Computed values

compound & symmetry & system & functional & remark & result & measured \\
\hline
HfZr2CN2 & I4mm & - & PBEsol & doubtful: it includes the strain energy of another functional's geometry & E$_{form}$ -1.66 eV per atom & - \\
rhombohedral ordered Cd$_{0.2}$Mg$_{0.8}$S & R3m, rhombohedral & - & BLYP & - & E$_{form}$ -1.47 eV per atom & - \\
hexagonal Cu$_2$Li & P6/mmm, hexagonal & - & PBEsol & - & V/N 12.2 Å³/atom & - \\
orthorhombic In$_4$N$_3$P & Pmm2, orthorhombic & - & r²SCAN & - & V/N 17.8 Å³/atom & - \\
BiAlO3 & R3m & +1.5% biaxial strain in the (0001) plane & PBEsol & - & lattice parameter a 5.436 Å; c 6.676 Å; theoretical density 8.281 g/cm3; mean nearest-neighbour distance 1.954 Å; minimum first-shell coordination distance d$_{min}$ of Bi 2.263 Å; maximum first-shell Bi–neighbour separation r$_{max}$ 2.263 Å & unstrained BiAlO3 (perovskite, R3c): density = 8.201 g/cm³ (from unit-cell volume) \\
tetragonal Cd$_2$Ni$_3$Co$_3$C$_2$ & P4mm, tetragonal & (110)-plane biaxial strain: +1.5% & PBE & - & V/N 11.6 Å³/atom & - \\
Ga3AlN4 & P3m1 & +2% biaxial strain in the (0001) plane & GW (G0W0@PBE) & - & calculated minimum direct energy gap 3.328 eV & Ga3AlN4 (alloy, P63mc): band gap = 3.95 eV (film, 106 nm, 300 K, spectroscopic ellipsometry) \\
MnCo3 & P4/mmm & -2% biaxial strain in the (001) plane & MACE-MPA-0 (machine-learned potential) & - & V/N 11.4 Å³/atom & - \\
tetragonal InHF$_2$ & P4/mmm, tetragonal & (001)-plane biaxial strain: -0.8% & PBEsol & - & V/N 16.0 Å³/atom & - \\
tetragonal Pd$_6$Eu$_6$Si$_{17}$ & I$\bar{4}$2m, tetragonal & - & PBE+U & - & E$_{form}$ -0.21 eV per atom & - \\
hexagonal Ga$_3$Mn$_5$ & P6$_3$/mcm, hexagonal & - & AM05 & - & total magnetic moment per atom 1.74 Bohr magnetons per atom & - \\
Cd2AsBr & P3m1 & - & AM05 & - & V/N 31.3 Å³/atom & - \\
wurtzite MgSe & P63mc & - & PBEsol & - & softest optical mode frequency at q = 0 (negative if unstable) 53.74 cm⁻¹ & - \\
Pt4GeSi3 & Pm & -1.2% biaxial strain in the (100) plane & r²SCAN & - & maximum first-shell Pt–neighbour separation r$_{max}$ 3.047 Å; strain component in the direction normal to (100) 1.235 % & - \\
monoclinic Al$_2$GaInN$_4$ & Pm, monoclinic & (010)-plane biaxial strain: +0.75% & SevenNet-0 (machine-learned potential) & - & strain energy E$_s$ 1.424 meV atom⁻¹; half-trace of the in-plane stress tensor (compression negative) 2.478 GPa & - \\
orthorhombic MnW & Cmmm, orthorhombic & applied [100]–[001] shear of +2.25% & LDA & - & calculated band gap E$_g$ 0.00 eV & - \\
tetragonal ordered GeS$_{0.5}$Se$_{0.5}$ & P4/nmm, tetragonal & - & r²SCAN & - & hole conductivity effective mass (directional harmonic mean) 0.104 m_0 & - \\
tetragonal Zr$_2$PbSnO$_6$ & P4/mmm, tetragonal & - & PBE & - & V/N 14.6 Å³/atom & - \\
rhombohedral Ti$_2$NiFeO$_6$ & R3, rhombohedral & - & HSE06 & - & largest atomic spin magnetic moment 3.676 μB & - \\
trigonal Sn$_3$ZrSe$_8$ & P$\bar{3}$m1, trigonal & (0001)-plane biaxial strain: -1.5% & LDA & - & strain energy E$_s$ 4.696 meV atom⁻¹; half-trace of the in-plane stress tensor (compression negative) -2.098 GPa & - \\
tetragonal Bi$_4$GaCdSr$_2$ & I$\bar{4}$m2, tetragonal & - & PBE & - & theoretical density 7.930 g/cm3; mean nearest-neighbour distance 3.271 Å; lattice parameter a 4.837 Å; mean Ga-site bond distance (CN = 12) 3.392 Å & - \\
cubic Nb$_2$CaO$_6$ & Fm$\bar{3}$m, cubic & - & r²SCAN & - & incompressibility 204 GPa & - \\
antiperovskite InSc$_3$C & Pm$\bar{3}$m, cubic & - & PBE & - & V/N 18.9 Å³/atom & - \\
cubic CaF$_2$ & Fm$\bar{3}$m, cubic & -0.75% uniaxial strain parallel to [110] & PBE+D3(BJ) & - & softest optical mode frequency at q = 0 (negative if unstable) 242.9 cm⁻¹ & - \\
orthorhombic Al$_2$SiO$_5$ & Cmcm, orthorhombic & - & PBEsol & - & calculated minimum direct energy gap 5.684 eV & Al2SiO5 (Pnma): band gap = 9.1 eV (single crystal, XPS valence edge plus core-level electron energy loss onset) \\
tetragonal ordered Sc$_{0.6}$In$_{0.4}$N & I4/mmm, tetragonal & - & PET-OMat-S+D3(BJ) (machine-learned potential) & - & arithmetic mean of the Voigt and Reuss shear moduli 122.9 GPa; Young's modulus E in the Hill approximation 302.5 GPa; C11 376.4 GPa; C12 79.05 GPa; C13 116.7 GPa; C33 311.2 GPa & - \\
tetragonal TlCr$_2$ & I4/mmm, tetragonal & - & PBE & - & E$_{form}$ 0.62 eV per atom & - \\
rhombohedral TaPb$_2$LaO$_6$ & R3, rhombohedral & - & PBE & - & calculated minimum direct energy gap 2.448 eV & - \\
hexagonal Ag$_3$Sb & P$\bar{6}$m2, hexagonal & (0001)-plane biaxial strain: -2% & AM05 & doubtful & mean density of states in a window of roughly ±0.2 eV centred on E$_F$ 0.317 states/eV per atom; mean Fermi velocity ⟨v$_F$⟩ 10.32 10⁵ m/s & - \\
cubic perovskite MnTlF$_3$ & - & - & PBEsol & not the ground state & calculated band gap E$_g$ 0.72 eV & - \\
RbLiTa2O6 & Pmm2 & +1% uniaxial strain along [100] & PBE & - & calculated minimum direct energy gap 2.302 eV & - \\
monoclinic ordered Hf$_{0.5}$Zr$_{0.5}$S$_2$ & P2/m, monoclinic & - & PBE+D3(BJ) & - & lattice parameter a 5.735 Å; lattice constant b 3.617 Å; c 6.262 Å; theoretical density 5.087 g/cm3; mean nearest-neighbour distance 2.539 Å; β (conventional cell) 90.03 degrees & - \\